First-principles data

compound & space group & case & theory & remark & result & observed \\
\hline
Ta2O5 & Pmmn, orthorhombic & (010) facet, 6.5 Å film & HSE06@PBE & - & IP 6.8 eV & - \\
SiGe & R-3m & - & HSE06 hybrid DFT & - & calculated smallest direct gap 1.470 eV & - \\
ScInSi2O7 & C2 & - & r2SCAN meta-GGA & doubtful: it includes the strain energy of another functional's geometry & energy of mixing ΔE_mix (reference states: In2Si2O7 and Sc2Si2O7, both in space group C2/m) 3.100 meV atom⁻¹ & - \\
Al2O3 & R3m, rhombohedral & substitutional phosphorus impurity at the oxygen site (PO) (site 2 of 3), 1 in 21 & HSE06@PBE & - & calculated widest band gap in the vicinity of the Fermi level 1.701 eV; calculated electronic gap between occupied and empty levels 1.460 eV; net spin magnetic moment per cell 1 Bohr magnetons; largest single-site spin moment (m_max) 0.250 Bohr magnetons & undoped Al2O3 (phase not stated): band gap 8.8 eV (direct) \\
PbSnCs2I6 & P4/m, tetragonal & - & DFT (PBE) & - & calculated VBM–CBM gap 1.1 eV & PbSnCs2I6 (alloy, Pnma): band gap 1.35 eV (film, optical absorption onset) \\
AlGa2P2As & I-4m2, tetragonal & (100) facet, 3.9 Å film & r2SCAN meta-GGA & - & EA 3.6 eV & - \\
Co2NbTi & P4/mmm, tetragonal & - & DFT (PBEsol) & - & V/N 13 Å³ per atom & - \\
NaSbTe2 & R-3m, rhombohedral & neutral tellurium self-interstitial (Te_i), 28-atom cell, from the pure elements & vdW-DF-C09 & doubtful: it includes the strain energy of another functional's geometry & defect formation energy 1.8 eV & - \\